VWNbC3 (space group Imm2) by PBEsol → computed E_gap 0.0 eV
PdSn2 (space group Fm-3m) by PBEsol → elastic constant C44 20.96 GPa, Poisson's ratio (Voigt–Reuss–Hill average) 0.388, longitudinal sound velocity vl (polycrystalline) 3.800 km/s, polycrystalline shear wave velocity 1.628 km/s, Debye temperature ΘD from the average sound velocity 194.7 K; vs lab value: PdSn2 (tetragonal, I41/acd): Debye temperature = 172.2 K (calorimetric, low-temperature heat capacity)
Ti4WZn3 (space group P4/mmm) by rMS-RPBEl → density of electronic states g(E) within roughly 0.2 eV on either side of the Fermi level 0.691 states/eV per atom
AlBP2 (space group P3m1) by r2SCAN → atomic volume 16 Å3/atom
Ca2Pt5AuAl4 (space group Cmmm), +1.5% uniaxial strain along [001] by HSE12 (remark: doubtful) → density of electronic states g(E) within roughly 0.4 eV on either side of the Fermi level 0.243 states/eV per atom, elastic strain energy 2.937 meV/atom
PbTe (space group P63/mmc), -2.4% biaxial strain in the (11-20) plane by r2SCAN → elastic strain energy 8.364 meV/atom, average in-plane stress (σxx + σyy)/2 (tensile > 0) -1.560 GPa
ScHf5 (space group P-62m) by r2SCAN → enthalpy of formation 0.0 eV atom⁻¹
TaRuRh2 (space group P4/mmm) by MACE-MPA-0 (machine-learned potential) → atomic volume 15 Å3/atom
LuCuO2 (space group R-3m) by BLYP → modulus of rigidity (Hill average) 38.22 GPa, Hill-averaged Young's modulus 102.9 GPa, elastic constant C11 171.1 GPa, elastic constant C12 52.67 GPa, elastic constant C13 79.30 GPa
KNaBa2Br6 (space group R3), +1.5% biaxial strain in the (0001) plane, other dimensions held by HSE06 → computed E_gap 5.6 eV
CsNaCrCl6 (space group P312), on the lattice of CsNaMoCl6 by PBEsol (remark: without LO-TO splitting) → highest phonon wavenumber at q = 0 (without LO–TO splitting) 330 cm-1
Fe9Ge (space group C2/m), at 20 GPa by HSE06 → density of electronic states g(E) within roughly 0.2 eV on either side of the Fermi level 0.358 states/eV per atom, near-EF spin polarization -40.77 %, maximum local spin moment 2.891 μB
Li2TlPO4 (space group I-42m), -0.5% uniaxial strain along [100] by DSH → computed direct band gap 5.777 eV
MgCd2Zn2Se5 (space group I-4m2) by HSE06 → computed direct band gap 2.021 eV
HfCo2Au (space group P4/mmm) by r²SCAN+rVV10 → atomic volume 14 Å3/atom
RuMoCN (space group Amm2) by r2SCAN → enthalpy of formation 0.1 eV atom⁻¹
La2CuZnAl6 (space group P4mm) by r2SCAN → atomic volume 20 Å3/atom
Ga7PBi6 (space group I-4m2) by LDA → density of electronic states g(E) within roughly 0.4 eV on either side of the Fermi level 0.141 states/eV per atom
ScZrGe2As2 (space group P4mm) by PBEsol → mass density 6.444 g/cc, avg. NN distance rNN 2.684 angstrom, unit-cell edge length a 3.694 angstrom, unit-cell edge length c 8.146 angstrom, ⟨dNN⟩ (Sc site, 9-fold coordination) 2.827 angstrom
Ti6InSn (space group Pm-3) by PET-OMAD-S (machine-learned potential) → longitudinal sound velocity vl (polycrystalline) 4.989 km/s, polycrystalline shear wave velocity 2.364 km/s, Debye temperature ΘD from the average sound velocity 306.1 K
Mg2SnZnO4 (space group Pmm2) by QSGW → computed E_gap 2.7 eV
Y4AgGa (space group P4/mmm) by PBEsol (remark: without LO-TO splitting) → highest phonon wavenumber at q = 0 (without LO–TO splitting) 152 cm-1
VRu2Zn (space group P4/mmm), at 12 GPa by PET-OMAD-S (machine-learned potential) (remark: without LO-TO splitting) → highest phonon wavenumber at q = 0 (without LO–TO splitting) 303 cm-1
La2RuSe (space group R-3m) by HSE06 → atomic volume 27 Å3/atom